Bi1 O6 Sb1 Sn1 (No. 149) was studied in HSE, where its theoretical Eg^dir equals 3.88 eV, its theoretical band gap in the presence of spin-orbit coupling equals 3.02 eV and its theoretical minimum direct band gap with spin-orbit coupling equals 3.22 eV. In experiments on Bi1 O6 Sb1 Sn1 (cubic pyrochlore, Fd-3m), the band gap is 2.83 eV (powder, UV-vis diffuse reflectance).
Cr1 F6 Fe1 Tl2 (No. 139) was studied in HSE, where its theoretical Eg^dir equals 2.72 eV and its theoretical band gap in the presence of spin-orbit coupling equals 2.57 eV.
Ge1 S1 Sb1 (No. 52) was studied in HSE, where its theoretical Eg^dir equals 2.11 eV, its theoretical band gap in the presence of spin-orbit coupling equals 2.01 eV and its theoretical minimum direct band gap with spin-orbit coupling equals 2.05 eV.
Br2 Ge2 S3 (No. 2) was studied in HSE, where its theoretical Eg^dir equals 3.67 eV and its theoretical band gap in the presence of spin-orbit coupling equals 3.60 eV.
Within HSE, SrHF (P4/nmm) is found to have a theoretical Eg^dir of 3.99 eV and a theoretical band gap in the presence of spin-orbit coupling of 3.99 eV.
MgPu2Br6 (C2/m) was studied in HSE, where its theoretical Eg^dir equals 1.25 eV.
Ca3 O4 Zn1 (No. 123) was studied in HSE, where its theoretical Eg^dir equals 4.28 eV and its theoretical band gap in the presence of spin-orbit coupling equals 3.97 eV.
La(SeO4)Cl (C2/m) was studied in HSE, where its theoretical Eg^dir equals 4.98 eV and its theoretical band gap in the presence of spin-orbit coupling equals 4.96 eV.
RbCeNiF6 (P-31c) was studied in HSE, where its theoretical Eg^dir equals 4.29 eV.
Ac1 Cr1 O1 Se2 (No. 12) was studied in HSE, where its theoretical Eg^dir equals 0.94 eV.
Within HSE, Cd1 O6 Te2 Tl2 (No. 12) is found to have a theoretical Eg^dir of 2.74 eV, a theoretical band gap in the presence of spin-orbit coupling of 2.27 eV and a theoretical minimum direct band gap with spin-orbit coupling of 2.66 eV.
Ge1 O3 Zn1 (No. 15) was studied in HSE, where its theoretical Eg^dir equals 4.03 eV and its theoretical band gap in the presence of spin-orbit coupling equals 3.87 eV.
Within r²SCAN, Na3RhF6 (P21/c) is found to have a theoretical Eg^dir of 2.77 eV.
Within HSE, In1 Li1 Mo2 O8 (No. 15) is found to have a theoretical Eg^dir of 4.32 eV and a theoretical band gap in the presence of spin-orbit coupling of 4.30 eV.
Within HSE, Sc(OH)I2·5H2O (P-1) is found to have a theoretical Eg^dir of 4.81 eV, a theoretical band gap in the presence of spin-orbit coupling of 4.65 eV and a theoretical minimum direct band gap with spin-orbit coupling of 4.65 eV.
AgUF6 (R-3) was studied in HSE, where its theoretical Eg^dir equals 3.80 eV.